orthorhombic MgAlNbWN4 (Pmma) was studied in HSE06 hybrid DFT, where its computed Eg (direct) equals 2.16 eV.
rhombohedral AlSbO3 (R-3) was studied in r²SCAN+rVV10, where its computed Eg (direct) equals 3.88 eV.
BiGa3O6 (C2/m) was studied in r²SCAN+rVV10, where its computed Eg (direct) equals 3.28 eV.
Within HSE06 hybrid DFT, tetragonal silver(I) selenide (Ag2Se) (P42/m) (no spin) is found to have a computed Eg (direct) of 2.56 eV and a D_calc of 6.12 g cm⁻³. Experiment gives Ag2Se (P212121) a band gap of 0.15 eV. Experiment gives Ag2Se (orthorhombic, P212121) a density of 8.2 g/cm³.
Within r2SCAN meta-GGA, orthorhombic LaSc2N3 (Imm2) is found to have a computed Eg (direct) of 1.83 eV.
Within r²SCAN+U, rhombohedral Sc2GaTiO6 (R-3) is found to have a computed Eg (direct) of 3.01 eV.
triclinic Be2B6O11 (P-1) was studied in HSE06 hybrid DFT, where its computed Eg (direct) equals 9.36 eV.
Within HSE06 hybrid DFT, orthorhombic Li4Be3O5 (Imm2) is found to have a computed Eg (direct) of 7.71 eV.
Within HSE06+D3, triclinic SnNbF6 (P-1) is found to have a computed Eg (direct) of 2.18 eV and a D_calc of 4.00 g cm⁻³.
tetragonal aluminium vanadate (AlVO4) (I-4) was studied in HSE06 hybrid DFT, where its computed Eg (direct) equals 5.19 eV.
Within r²SCAN+rVV10, trigonal MoAuAsS (P3m1) is found to have a computed Eg (direct) of 1.02 eV.
Within HSE06 hybrid DFT, tetragonal Co2TeBr2 (I-4m2) is found to have a computed Eg (direct) of 2.65 eV.
Within HSE06 hybrid DFT, orthorhombic PNF2 (Cmc21) is found to have a computed Eg (direct) of 7.66 eV.
Within r²SCAN+U, tetragonal V2SiO6 (P42/mnm) is found to have a computed Eg (direct) of 1.27 eV.
trigonal KSbTeO6 (P312) was studied in r²SCAN+rVV10, where its computed Eg (direct) equals 3.70 eV.
Within r2SCAN meta-GGA, RbPO3 (R3m) is found to have a computed Eg (direct) of 4.10 eV.
orthorhombic lithium indium selenide was studied in HSE06 hybrid DFT, where its computed Eg (direct) equals 2.66 eV. When it is measured, the band gap is 2.86 eV (orthorhombic, direct).
Within HSE06 hybrid DFT, trigonal silicon monobromide (SiBr) (P-3m1) is found to have a computed Eg (direct) of 1.88 eV.
triclinic (O2)Te16O32F30 (P1) was studied in HSE06 hybrid DFT, where its computed Eg (direct) equals 2.78 eV, its D_calc equals 3.65 g cm⁻³ and its signed distance to the hull of all other phases (positive above) equals 7 meV per atom.
monoclinic CuNi2O4 (C2/c) was studied in r²SCAN+U, where its computed Eg (direct) equals 0.87 eV.
triclinic CaCu3CoGe2TaO12 (P-1) was studied in HSE06 hybrid DFT, where its computed Eg (direct) equals 3.61 eV and its D_calc equals 6.90 g cm⁻³.
monoclinic YNiO(BO3) (P21/c) was studied in r²SCAN+U, where its computed Eg (direct) equals 3.16 eV.
Within HSE06 hybrid DFT, tetragonal carbon disulphide (CS2) (P42/nmc) is found to have a computed Eg (direct) of 0.98 eV.
cubic Sr2Os2O7 (Fd-3m) was studied in HSE06 hybrid DFT, where its computed Eg (direct) equals 1.01 eV.